Computed values

Within HSE06@PBE, ZrSn₃S₈ in R3̄m (under biaxial strain of -0.75% in the (0001) plane) is found to have a calculated band-gap energy of 1.46 eV.
Within DFT-PBEsol, BaCa2Sn3O9 in P4/mmm is found to have a calculated band-gap energy of 1.30 eV.
Ba₃TaTi₂O₉ in P4/mmm (under biaxial strain of +2% in the (001) plane) was studied in WC, where its calculated band-gap energy equals 0.00 eV.
Bi₂ScAlO₆ in P4/mmm was studied in PBE0, where its calculated band-gap energy equals 2.45 eV.
Within GW (G0W0@PBE), SiPBr in Ima2 is found to have a calculated band-gap energy of 1.99 eV.
Within DFT-HSE06, HfZrTiGeO₈ in I4̄ is found to have a calculated band-gap energy of 4.88 eV.
Within DFT-PBEsol, Ge₃Si₃N₈ in P31c (under biaxial strain of +2% in the (0001) plane) is found to have a calculated band-gap energy of 3.08 eV.
Ba2BiNbO6 in Pmm2 was studied in PBE0@PBE, where its calculated band-gap energy equals 3.33 eV. Experiment gives Ba2BiNbO6 (double perovskite, R-3) a band gap of 2.8 eV (film, 300 K, UV-vis-NIR absorption).
Within HSEsol, Sr₃HfTi₂O₉ in P4/mmm is found to have a calculated band-gap energy of 3.11 eV.
HfSSe in P3m1 (under biaxial strain of -3.6% in the (0001) plane) was studied in rev-vdW-DF2 (remark: doubtful: so small a gap may close between the k-points), where its calculated band-gap energy equals 0.10 eV.
Within revPBE, InAlO₃ in R3c is found to have a calculated band-gap energy of 2.55 eV.
Ba₂SnTiO₆ in Pmm2 was studied in revPBE, where its calculated band-gap energy equals 1.50 eV.
Within GW (G0W0@PBEsol), NaNbO₂S in P4/mmm (20 GPa) is found to have a calculated band-gap energy of 1.55 eV.
Ag5CuSn2 in Pmm2 (+1% uniaxial strain along [010], other dimensions held) was studied in DFT-PBE, where its calculated band-gap energy equals 0.00 eV.
Ga₂SbAs in P3m1 was studied in DFT-HSE06, where its calculated band-gap energy equals 0.00 eV. In the lab, GaAs0.5Sb0.5 (alloy, F-43m) shows a band gap of 0.81 eV.
Within DFT (LDA), ZrTi₂FeNi₂ in P2₁/m (under biaxial strain of +1% in the (001) plane) is found to have a calculated band-gap energy of 0.00 eV.